Within PET-OMAD-S (machine-learned potential), Nb substituting for Hf in HfPd4Al3 in R-3m (1 in 4) is found to have a substitution energy of 1.3 eV.
Within GGA-PBEsol, a cobalt dopant on a copper site (CoCu) (7-fold site) in SrHfCu4Al2 in P-6m2, hexagonal (1/16 substitution) is found to have a substitution energy of 0.1 eV.
Within HSE06, NbCoPb in F-43m, cubic is found to have a volume of 18 Å³/atom.
Ag3AsO4 in P-1 was studied in HSE06, where its calculated widest gap near the Fermi level equals 1.292 eV and its calculated gap between filled and empty levels equals 1.292 eV. When Ag3AsO4 (P-43n) is measured, the band gap is 1.6 eV (powder).
A (1 1 0) slab of MgCd4O5 in I4/mmm, tetragonal (9.3 Å slab) was studied in HSE03, where its calculated smallest direct gap equals 1.443 eV.
Within r²SCAN, BaNiZnGe2 in F222, orthorhombic is found to have a density of states within about 0.4 eV of the Fermi level of 0.513 states/eV per atom, a shear modulus (Hill average) of 18.67 GPa, a Young's modulus (Hill average) of 50.22 GPa, a Poisson's ratio (Hill average) of 0.345, a longitudinal speed of sound in a polycrystal of 3.463 km/s and a transverse speed of sound in a polycrystal of 1.684 km/s.
Within GGA-PBEsol, an indium dopant on a palladium site (InPd) (site 2 of 4) in WPd9Zn2 in P4/mmm, tetragonal (1/36 substitution) is found to have a density of states within about 0.4 eV of the Fermi level of 0.578 states/eV per atom.
Within r2SCAN+rVV10, a zirconium dopant on a titanium site (ZrTi) (site 1 of 2) in HfTi4Se8Te2 in P-3m1, trigonal (1/12 substitution) is found to have a substitution energy of -0.7 eV.
Within r²SCAN, Mn2Co3Ni3 in P4mm (remark: doubtful) is found to have an energy of formation of -0.1 eV/atom.
A (1 0 0) slab of In2AlN2As in Imm2, orthorhombic (7.3 Å slab) was studied in rev-vdW-DF2 (remark: doubtful: it includes the strain energy of another functional's geometry), where its surface energy equals 1.0 J/m2.
Within r²SCAN, a (11-20) slab of NaRhS2 in P-3m1, trigonal (5.4 Å slab) is found to have a mean distance to the nearest neighbour of 2.415 Å, a distance between the film's outermost nuclei of 3.872 Å and a shortest distance between two atoms of 2.272 Å.
A (0 1 0) slab of YAsS in Pnma, orthorhombic (3.8 Å slab) was studied in HISS, where its electron affinity equals 4.5 eV.
Within r²SCAN, Nb3Al8 in C2/m, monoclinic is found to have a density of states within about 0.4 eV of the Fermi level of 0.374 states/eV per atom.
Within PET-OMat-S+D3(BJ) (machine-learned potential), the (100) surface of K2HgGeSe4 in I-42m (7.9 Å film) is found to have a surface energy of 0.3 J/m2.
Ba substituting for Cs in CsKCl2F2 in I4mm (1 in 5) was studied in r²SCAN, where its substitution energy equals -4.0 eV.
A neutral missing zirconium atom (VZr) (site 2 of 3) in Zr3TiC2Sn2 in P3m1, trigonal (32-atom supercell, elemental reference states) was studied in optB88-vdW (remark: doubtful: it includes the strain energy of another functional's geometry), where its defect formation energy equals 3.9 eV.